First-principles data

crystal & space group & case & method & remark & result & expt. \\
\hline
dhcp Al & P63/mmc & +3% biaxial strain in the (0001) plane & PET-OMat-S (machine-learned potential) & - & lowest zone-center optical phonon frequency (negative if imaginary) 85.30 cm^-1 & - \\
YScGaN3 & C2/m & - & MS2 & - & hole conductivity effective mass (directional harmonic mean) 0.451 m₀ & - \\
tetragonal strontium nickel cobalt oxide (Sr$_{2}$NiCoO$_{6}$) & P4/mmm & -1.2% (100) biaxial strain & PET-OMat-S (machine-learned potential) & - & average volume per atom 11.5 A^3/atom & - \\
trigonal B4 In2 N3 Sb3 & P3m1 & - & r2SCAN+SOC & - & near-Fermi-level density of states (DOS, window half-width ≈ 0.4 eV) 0.169 states/eV per atom & - \\
Mg5ZnSe6 & Cmmm & - & PBE & - & average volume per atom 20.6 A^3/atom & - \\
cubic Ta-Co compound TaCo$_{2}$ & Fd$\bar{3}$m & +1% (111) biaxial strain & EAM (force field) & - & strain energy E$_{s}$ 2.469 meV/atom; mean in-plane stress (negative in compression) 2.989 GPa & - \\
rhombohedral C5 Si3 Ti2 & R3m & - & r2SCAN & - & calculated direct band gap 1.294 eV & - \\
BaCaZr2O6 & Pmm2 & - & PBE & without LO-TO splitting & top zone-centre optical mode 720 cm^-1 & - \\
Cs2Pt3S2Se2 & Fmm2 & -1.5% uniaxial strain along [100] & LDA & - & hole conductivity effective mass (directional harmonic mean) 1.071 m₀ & - \\
rhombohedral C1 Cr1 Si1 Ti1 & R3m & ε = -4.5% along [0001], all other strain components zero & rSCAN & - & near-Fermi-level density of states (DOS, window half-width ≈ 0.2 eV) 0.783 states/eV per atom; average electron speed at the Fermi level 2.369 10⁵ m/s & - \\
monoclinic W-Ta compound W$_{3}$Ta & P2/m & - & PET-OMAD-S (machine-learned potential) & - & average volume per atom 16.1 A^3/atom & - \\
trigonal C1 Cr1 N2 Ti2 & P3m1 & lattice parameters set to Ti$_{2}$HfCN$_{2}$ values & PBE & - & ρλ figure of merit for c-axis transport 28.43 10⁻¹⁶ Ω m² & - \\
Li6CdGa5 & P3m1 & - & PBEsol & doubtful & near-Fermi-level density of states (DOS, window half-width ≈ 0.4 eV) 0.140 states/eV per atom & - \\
rock-salt scandium phosphide & Fm$\bar{3}$m & at a pressure of 12 GPa & PBEsol & - & cell length a 5.086 Å; density 3.833 g cm⁻³; average distance from each atom to its closest neighbor 2.543 Å; shortest bond length from P to its first coordination sphere 2.543 Å; maximum distance from P to its first-shell neighbors 2.543 Å; ΔV/V$_{0}$ -9.120 % & ScP (Fm-3m) at ambient pressure: a = 5.312 Å (X-ray diffraction), density = 3.28 g/cm³ (X-ray) \\
orthorhombic Hf1 O4 S4 Sn3 & Cmmm & - & r2SCAN & doubtful: it includes the strain energy of another functional's geometry & heat of formation -1.34 eV/atom & - \\
orthorhombic FeSe & Cmme & -1.5% biaxial strain in the (001) plane & rVV10 & - & average volume per atom 19.1 A^3/atom & unstrained FeSe (P4/nmm): volume = 19.65 Å³/atom (293 K, diffraction) \\
cubic Ho-Au-Sn compound HoAuSn & F$\bar{4}$3m & (001) in-plane biaxial strain of +3%, no out-of-plane cell relaxation & PBEsol & - & near-Fermi-level density of states (DOS, window half-width ≈ 0.2 eV) 1.959 states/eV per atom; average electron speed at the Fermi level 0.998 10⁵ m/s; spin polarization ratio near the Fermi energy -84.73 %; largest atomic spin magnetic moment 3.550 μB; strain energy E$_{s}$ 20.37 meV/atom; mean in-plane stress (negative in compression) 4.562 GPa & - \\
wurtzite nickel oxide & - & lattice parameters set to ZnO values & PBEsol & without LO-TO splitting & top zone-centre optical mode 414 cm^-1 & unstrained NiO (R-3m): highest zone-centre phonon = 398.6 cm⁻¹ (295 K, infrared reflectivity) \\
orthorhombic ordered In$_{0.6}$Al$_{0.4}$As & Imm2 & - & PBEsol & - & lowest zone-center optical phonon frequency (negative if imaginary) 46.94 cm^-1 & - \\
GdAu3Al7 & R-3c & - & PBEsol+U & - & total magnetic moment per atom 0.64 μ_B/atom & - \\
fluorite-type PtSn2 & Fm-3m & - & LDA & - & lowest zone-center optical phonon frequency (negative if imaginary) 133.5 cm^-1 & - \\
hexagonal Al1 O4 Rb1 Si1 & P6$_{3}$ & - & SevenNet-l3i5 (machine-learned potential) & - & polycrystalline shear modulus in the Voigt-Reuss-Hill approximation 39.37 GPa; isotropic Young's modulus in the Voigt–Reuss–Hill (VRH) scheme 97.38 GPa; C$_{11}$ 101.0 GPa; C$_{12}$ 27.98 GPa; C$_{13}$ 32.95 GPa; C$_{33}$ 187.5 GPa & - \\
monoclinic vanadium titanium niobium oxide (VTiNbO$_{6}$) & Cm & -3% (001) biaxial strain & PBE & - & maximum distance from O to its first-shell neighbors 2.172 Å; lattice strain Δd/d$_{0}$ of the (001) planes 3.463 % & - \\
orthorhombic molybdenum diphosphide & Cmc2$_{1}$ & +1.5% shear, axes [100] and [010] & r2SCAN & - & calculated energy gap 0.00 eV & unstrained MoP2 (orthorhombic Cmc21): band gap = 0 eV (metallic, no gap) \\